## LaTa7O19 (P-6c2, no. 188)
r2SCANh results
electronic dielectric constant: 4.84
lowest zone-centre optical mode frequency: 42 cm^-1
highest zone-centre vibrational frequency including the LO shift: 1008 cm^-1

## cubic GaN
a calculation of effective masses (r2SCAN on HSE06's structure, without spin-orbit coupling) results
remark: or more
minimum energy separation to the next conduction band for states near the CBM: 5.00 eV
splitting between the lowest and next conduction bands at the conduction band minimum: 5.00 eV

## CuMg3O4 (Pm-3m, no. 221)
r2SCANh results
remark: the magnetic order is undecided
net magnetization: 0.00 μB per atom

## PdTi2Se4 (C2/m, no. 12)
r2SCAN+rVV10 results
mass density: 6.24 g/cc
signed distance to the hull of all other phases (positive above): 22 meV per atom
atomization energy per atom: 4.69 eV/atom
DOS at EF: 0.29 per eV per atom

## Nb6Fe7 mu phase
r²SCAN results
hyperbolic bandwidth: 0.00 eV
chroma in the L*a*b* color space: 5
CIELAB lightness: 83
CIELAB a*: -1
CIELAB yellow-blue coordinate b*: 5
smallest principal plasma frequency ħω_p: 1.50 eV

## chalcopyrite CdSiAs2
r²SCAN results
electronic contribution to the dielectric constant from r2SCAN: 11.28
measured: electronic permittivity = 11.6 (in the basal plane)

## Rb2CrO3 (P2_1/m, no. 11)
r2SCAN+U results
maximum magnetic moment on an individual atom: 1.42 Bohr magnetons
saturation magnetization: 0.00 T
energetic preference for ferromagnetism over the lowest-lying alternative ordering: -34 meV per magnetic atom

## Y4Ag3In (R-3m, no. 166)
r²SCAN results
mass density: 6.71 g/cc
signed distance to the hull of all other phases (positive above): 7 meV per atom
DOS at EF: 0.71 per eV per atom

## Ca3Ru2O9 (P-1)
HSE06, on the structure from r2SCAN, of the electrons alone, at long wavelengths results
refractive index from the HSE06 hybrid functional: 2.110
Δn (HSE06): 0.194

## Rb3Li2Sn9 (Immm, no. 71)
Eliashberg theory (on r2SCAN's linear response, with PBEsol's spin-orbit correction) results
r2SCAN electronic specific heat coefficient γ, including any spin-orbit correction: 17.32 mJ/(mol K²)
r2SCAN superconducting critical temperature from the anisotropic Eliashberg equations with any spin–orbit coupling (SOC) correction applied: 1.8 K
dimensionless e-ph coupling constant: 0.67
r2SCAN-based isotropic Migdal–Eliashberg critical temperature corrected for spin-orbit interaction where applicable: 1.8 K
relative spread of the superconducting gap over the Fermi surface (r2SCAN, with any SOC correction): 43 %
clean-limit λL (r2SCAN, SOC-corrected where applicable): 77 nm

## Lu2V2O7 (P-1, no. 2)
r2SCAN+U results
rigidity modulus: 44 GPa
Young modulus: 118 GPa

## Al2SiO5 (Pnnm, no. 58), temperature: 300, grain: 1
r2SCAN+rVV10 results
lattice contribution to the c-axis thermal conductivity at 300 K from Boltzmann transport theory at the r2SCAN level: 16.51 W/(m K)
measured: thermal conductivity = 7.58 W/(m K) (andalusite, 293 K)

## Bi2(SeO3)3 (P21/c)
HSE results
theoretical smallest direct band-gap energy Eg,dir: 4.87 eV

## TaCo3Ga2 (P-3m1, no. 164)
GGA-PBEsol results
average volume per atom: 12.3 Å3/atom

## beta-AgGaO2
r²SCAN results
average volume per atom: 13.6 Å3/atom
measured: volume = 13.59 Å³/atom (293 K, diffraction)

## KNbAs2O8 (P2_1/c, no. 14)
HSE results
theoretical smallest direct band-gap energy Eg,dir: 5.31 eV

## CuInSnSe4 (I-4, no. 82)
r2SCAN+rVV10 results
εs: 11.9

## LaPr3Ga4O12 (Pm, no. 6)
r²SCAN results
bulk modulus B: 181 GPa

## BiInSe3 (P2_1/m, no. 11)
AMSET without the carriers' screening of phonons (r2SCAN's bands fitted to HSE06's, with spin-orbit coupling) results
μe (AMSET, 600 K): 23 cm² V⁻¹ s⁻¹
AMSET power factor at 600 K and optimal electron doping: 3.4 μW/(cm K²)
S (AMSET, ne = 10¹⁹ cm⁻³, T = 600 K): -274 μV K⁻¹
zT_max (n-type, 600 K, assumed κ_lat): 0.18
AMSET-calculated n-type mobility at 600 K along the axis with the second-highest mobility: 12 cm² V⁻¹ s⁻¹
polar optical phonon scattering rate of electrons in the pure crystal at 600 K: 183.0 per ps

## filled skutterudite Co4SnSb12
G₀W₀@r2SCAN results
G0W0 electron lifetime at 2 eV: 9.4 fs
G0W0 electron inelastic scattering length at 2 eV: 5.8 nm
G0W0 electron inelastic scattering length at 5 eV: 1.1 nm
G0W0 quasiparticle lifetime of holes 2 eV below the Fermi level: 10.2 fs
hot-hole inelastic mean free path λh at 2 eV from one-shot GW: 1.8 nm

## Ni3WO6 (R-3, no. 148)
r2SCAN+U results
average volume per atom: 10.8 Å3/atom

## ZnBeS2 (R3m)
DD-RSH-CAM with spin-orbit coupling results
theoretical smallest vertical gap relative to the band gap Eg, both from DD-RSH-CAM: 0.65 eV

## AlTa2O6 (P4_2/mnm, no. 136)
r2SCAN0 results
net magnetization: 0.00 μB per atom

## BaSF (C2/m, no. 12)
Boltzmann equation in r2SCAN results
r2SCAN BTE coherent share of κ_lat at 300 K: 3.98 %
lattice thermal conductivity anisotropy κ_max/κ_min at 300 K (r2SCAN): 1.49
κ_lat along the lowest-conductivity axis (T = 300 K, r²SCAN): 2.13 W/(m K)
mode-averaged phonon linewidth normalized by frequency at 300 K with the r2SCAN meta-GGA: 2.5 %
orientation-averaged phonon thermal conductivity at 300 K from r²SCAN Boltzmann transport calculations: 2.81 W/(m K)

## Sc6Ni2Pd (Immm, no. 71)
r²SCAN results
heat of formation: -0.43 eV/atom

## cubic AlSb
HSEsol, of the electrons alone, at long wavelengths results
optical birefringence: 0.000
optical refractive index: 3.159
measured: refractive index = 3.2 (optical region)

## Ba3SrNb2O9 (P6_3/m, no. 176)
r²SCAN results
electronic contribution to the dielectric constant from r2SCAN: 3.83

## DySc2Bi (Cmcm, no. 63)
r²SCAN results
average volume per atom: 26.4 Å3/atom

## GaTaO4 (Pnc2, no. 30)
an optimally tuned hybrid with spin-orbit coupling results
theoretical electronic band gap: 5.61 eV
measured: GaTaO4 (P2/c): band gap = 4.61 eV (powder, diffuse reflectance)

## Al4V2O9 (P-3c1, no. 165)
HSE06, on the structure from r2SCAN+U results
electronic contribution to the relative permittivity at the HSE06 level: 3.73

## bcc Fe (Im-3m)
phonons alone in PBEsol, with the spins held in order, at 300 K results
phonon-limited electrical resistivity at 300 K: 5.92 uOhm cm
electron MFP for e-ph scattering ℓe-ph(300 K): 11.0 nm
measured: resistivity = 10 μΩ cm (298 K)

## wolframite NiWO4
Boltzmann equation in r2SCAN+U results
remark: without scattering by spins
κ_lat anisotropy ratio (max/min) at 300 K from BTE calculations using r2SCAN with a Hubbard U correction: 1.79
lattice thermal conductivity along the least conductive direction at 300 K (BTE, r2SCAN+U): 6.89 W/(m K)
average lattice thermal conductivity at 300 K from the Boltzmann transport equation with r2SCAN+U: 9.22 W/(m K)